First-principles data

DFT-PBEsol predicts that HfSi [F-43m, no. 216] has a calculated electronic band gap of 0.0 eV.
DFT-PBEsol predicts that Mn3Pt [P-4m2] (+4.5% biaxial strain in the (100) plane) has a net magnetization of 0.0 Bohr magnetons per atom.
MACE-MPA-0 (machine-learned potential) gives Zr4FeNiAs2 [Pm, no. 6] a heat of formation of -0.8 eV atom⁻¹.
HSE06+D3 gives C10H8N6 [P21/c, no. 14] a min. C–1NN distance of 1.076 Å and a maximum distance from C to its first-shell neighbors of 1.445 Å.
DFT-PBEsol predicts that cubic Laves phase TaCr2 has a volume per atom of 13 Å³/atom. Experiment gives TaCr2 (P63/mmc) a volume of 14.11 Å³/atom (diffraction).
HSE06+D3(BJ) gives C8H4Cl2N2 [C2/c, no. 15] a calculated smallest direct gap of 3.587 eV.
DFT-PBEsol gives TaCo4Si5 [P4/mmm] (on the lattice of TaCo4Al5) a D(E) averaged from about 0.2 eV below to about 0.2 eV above EF of 0.740 states/eV per atom, an electron spin polarization in an energy window around EF of -37.99 % and a largest local magnetic moment (spin contribution) of 0.658 μ_B.
OFR2 predicts that Ta2Nb3Ti2 [R-3m, no. 166] has a D(E) averaged from about 0.2 eV below to about 0.2 eV above EF of 1.709 states/eV per atom.
DFT (r2SCAN) gives Rb3ReO4 [Imm2] (-1.2% uniaxial strain along [001]) an optical transition energy (median) of 7.289 eV, an energy difference ΔE with respect to the unstrained lattice of 0.410 meV atom⁻¹ and a longitudinal stress in uniaxial tension (+) or compression (−) of -0.378 GPa.
HISS gives LaCu4Sn2 [I4/mcm, no. 140] (same cell size and shape as SrCu4Sn2) a calculated electronic band gap of 0.0 eV.
DFT-PBEsol predicts that GdCdAsO [P4/nmm, no. 129] (-2.4% (001) biaxial strain, out-of-plane dimension fixed) has a largest local magnetic moment (spin contribution) of 6.762 μ_B, an energy difference ΔE with respect to the unstrained lattice of 15.30 meV atom⁻¹ and a mean in-plane stress σ∥ (positive = tensile) of -5.655 GPa.
hybrid DFT (HSE06) gives Al3N2As [Cmc21, no. 36] (+0.75% (001) biaxial strain) a CBM effective mass of 0.33 mₑ.